Calculated properties

Within HSE06, Sc6SnGeTe4 (C2/m, no. 12) is found to have a mean density of states in a window of roughly ±0.4 eV centred on EF of 0.357 states/eV per atom.

Ag2HgGeSeTe3 (P1, no. 1) was studied in r2SCAN, where its mass per unit volume equals 6.434 g/cm³ and its average nearest-neighbour interatomic distance equals 2.590 Å.

ordered inverse spinel Mg2TiO4 was studied in PBEsol, where its calculated E_gap equals 3.49 eV.

Within HSE06, Pt4NiCd (P4/mmm, no. 123) is found to have a mean density of states in a window of roughly ±0.2 eV centred on EF of 0.370 states/eV per atom and a largest atomic spin magnetic moment of 1.302 Bohr magnetons.

Within rev-vdW-DF2, SiBr3 (R-3, no. 148) is found to have a C13 of 2.25 GPa, a C33 of 20.09 GPa, a C44 of 2.71 GPa and a polycrystalline Poisson's ratio ν (Hill average) of 0.254.

Lu2Pt5Si2 (P4/mmm, no. 123) was studied in PET-OMat-S (machine-learned potential) (remark: without LO-TO splitting), where its highest phonon wavenumber at q = 0 (without LO–TO splitting) equals 490 cm-1.

Within M06-2X, GeSc2Te4 (I-4, no. 82) is found to have a calculated E_gap of 2.58 eV.

AuCuBi2O2S2 (P-4m2, no. 115) was studied in G0W0+BSE, where its optical transition energy (median) equals 4.055 eV.

Li4CoSn2S7 (C2, no. 5) was studied in WC, where its magnetization M equals 0.21 μ_B/atom.

RbGeBiI6 (P312, no. 149) was studied in B1WC, where its calculated smallest valence-to-conduction band gap at the same k-point equals 3.279 eV.

Mg2Sc2Pd3Pt9 (Cm) (Cm order with 42% unlike pairs) was studied in HISS, where its calculated E_gap equals 0.00 eV.

In the lab, Ta2VO6 (P42/mnm) shows a volume of 11.05 Å³/atom (diffraction). Within r2SCAN, Ta2VO6 (P42/mnm) (remark: not the ground state) is found to have a cell volume per atom of 11.6 Å^3/atom.